crystal & space group & system & theory & calculated energy band gap [eV] & measured \\
\hline
Al$_{3}$PtNb$_{2}$ & Cmmm, orthorhombic & ε$_{biax}$ = +2% in the (001) plane & PBEsol & 0.00 & - \\
Ba$_{3}$OSe$_{2}$ & P-3m1, trigonal & - & r2SCAN0 & 3.61 & - \\
GaInCu$_{2}$Te$_{4}$ & I-42m, tetragonal & (001) plane strained biaxially by +1.5%, remaining dimensions unchanged & LDA & 0.00 & GaInCu2Te4 (alloy, I-42d): band gap 1.27 eV (film, optical absorption) \\
Pd$_{7}$V & Fm-3m, cubic & - & PBEsol & 0.00 & - \\
MgZnPoTe & Cc & - & mTASK & 2.85 & - \\
Al$_{2}$Sc$_{3}$N$_{5}$ & Immm, orthorhombic & - & TASK & 1.40 & - \\
Rb$_{3}$FrTe$_{2}$ & P-4m2, tetragonal & - & HSE06 & 2.34 & - \\
Ba$_{2}$Zn$_{2}$SiPb & P-6m2, hexagonal & shear strain of +2.25% between the [1-100] and [11-20] directions & r2SCAN+rVV10 & 0.00 & - \\
NaRhS2 & P-3m1 & +2% uniaxial strain along [11-20] & r2SCAN & 1.15 & - \\
Zn$_{3}$CdS$_{3}$Te & P3m1, trigonal & under uniaxial strain of +1.5% in the [1-100] direction & DD-r2SCANH & 1.53 & - \\
ZnLiPt & I4mm, tetragonal & - & HSE06 & 0.00 & - \\
Mg$_{2}$Ca$_{2}$AsS$_{2}$Cl & Imm2, orthorhombic & - & OFR2 & 2.02 & - \\
AgC$_{2}$N$_{3}$ & Pnma, orthorhombic & under uniaxial strain of -3% in the [001] direction & LDA & 3.55 & - \\
ZnIr$_{2}$Ba$_{2}$ & Immm, orthorhombic & - & WC & 0.00 & - \\
GeBiSe3 & P-31m & - & rVV10 & 0.00 & - \\
LuBO$_{3}$ & Pmmn, orthorhombic & - & HSE06 & 5.68 & - \\
InGaS2Se & Cmc21 & -1.5% uniaxial strain along [010] & LDA & 1.19 & - \\
SnGaV$_{4}$ & P4/mmm, tetragonal & - & HSE06 & 0.00 & - \\
Pt$_{2}$Mo & Immm, orthorhombic & ε$_{biax}$ = -1.6% in the (100) plane & r2SCAN+SOC & 0.00 & - \\
YMgNO & Pmc2$_{1}$, orthorhombic & - & DD-r2SCANH & 3.39 & - \\
K2GaScO4 & P2/m & - & HSE06 & 4.94 & - \\
1T-TiTe2 & P-3m1 & - & GW (G0W0 from PBEsol) & 0.00 & band gap 0 eV (metallic, no gap) \\
ScAg$_{2}$F$_{5}$ & Immm, orthorhombic & P = 1.5 GPa & HSE06 & 3.47 & - \\
calcite CaCO$_{3}$ & - & - & HSE06 & 7.11 & - \\